Simulation summary

When Ba₅SrTe₆ [No. 12] is calculated with r²SCAN with spin–orbit coupling, the ratio of electrical conductivity to relaxation time along the highest-conductivity axis at 900 K without doping is 0.00023 ×10¹⁸ per Ω m s, the undoped conductivity-to-relaxation-time ratio in the second most conductive principal direction at 900 K is 0.00023 ×10¹⁸ per Ω m s and the intrinsic conductivity per relaxation time σ/τ at 900 K along the least conductive axis is 0.00022 ×10¹⁸ per Ω m s.
When holes in Ca2MgBiSb [Cmc21] is calculated with r²SCAN with spin–orbit coupling (remark: The undoped crystal's own electrons and holes change the coefficient by 10 μV/K or more up to 10¹⁹ per cm³ at 600 K and up to 10¹⁹ at 900 K, and the second set's often at heavier doping and lower temperature too. Those values hang on the gap, and on giving electrons and holes the same relaxation time. r2SCAN usually makes a gap too narrow. HSE06 gives these bands a gap of 0.35 eV), the S (600 K, doping 1e+18 cm⁻³) is 110 μV/K, the S (600 K, doping 1e+19 cm⁻³) is 216 μV/K and the S (600 K, doping 1e+20 cm⁻³) is 103 μV/K.
We ran r²SCAN on Cu₂SiSeS₂ [No. 44] (remark: without LO-TO splitting) and found that its top zone-centre optical mode is 542 cm-1.
We ran r²SCAN on Nd₂RhSi₃ [No. 191] and found that its ρa(300 K) is 45 micro-ohm cm and its ρ (I ∥ c) at 300 K is 53 micro-ohm cm.
We ran r²SCAN with spin–orbit coupling on electron carriers in TiAs₂O₇ [No. 15] and found that its peak thermoelectric power factor per relaxation time at 300 K is 11 ×10¹⁰ W/(m K² s), its peak thermoelectric power factor per relaxation time at 600 K is 20 ×10¹⁰ W/(m K² s) and its peak thermoelectric power factor per relaxation time at 900 K is 22 ×10¹⁰ W/(m K² s).
As measured, GaSe (P-6m2) has a refractive index of 2.993 (at 630 nm, in the basal plane, quoted from Abdullaev 1975) and a refractive index of 2.506 (at 1000 nm, along c, Mueller-matrix imaging ellipsometry). When 2H epsilon-GaSe is calculated with r²SCAN, the no is 2.724 and the nc is 2.392.
When Li₂AuTl [No. 216] is calculated with HSE06 with spin–orbit coupling, the intrinsic carrier concentration ni at T = 300 K is 9.9e+21 cm^-3, the intrinsic carrier concentration ni at T = 600 K is 1e+22 cm^-3 and the intrinsic carrier concentration ni at T = 900 K is 1e+22 cm^-3.
We ran r²SCAN on rhombohedral ErOF and found that its static dielectric constant is 12.2.
We ran r²SCAN on Gd₃NiAlS₇ [No. 173] (absolute temperature 600 K) and found that its intragrain lattice thermal conductivity along a for a grain size of 100 nm is 0.73 W/mK, its single-grain lattice thermal conductivity κl (b axis, 100 nm grain) is 0.73 W/mK and its grain-interior phonon thermal conductivity parallel to c at 100 nm grain size is 1.1 W/mK.
We ran r²SCAN on CaHfSiO₅ [No. 15] and found that its cohesive energy with SOC is 6.84 eV/atom.
We ran r²SCAN on KZnP [No. 194] (absolute temperature 600 K) and found that its median free path of the heat carriers is 9.1 nm, its median group speed of heat-conducting phonon modes is 2.6 km s⁻¹ and its τ_median of heat-conducting phonons is 3.8 ps.
We ran r²SCAN on K₂ZrO₃ [No. 62] and found that its static dielectric constant is 8.6.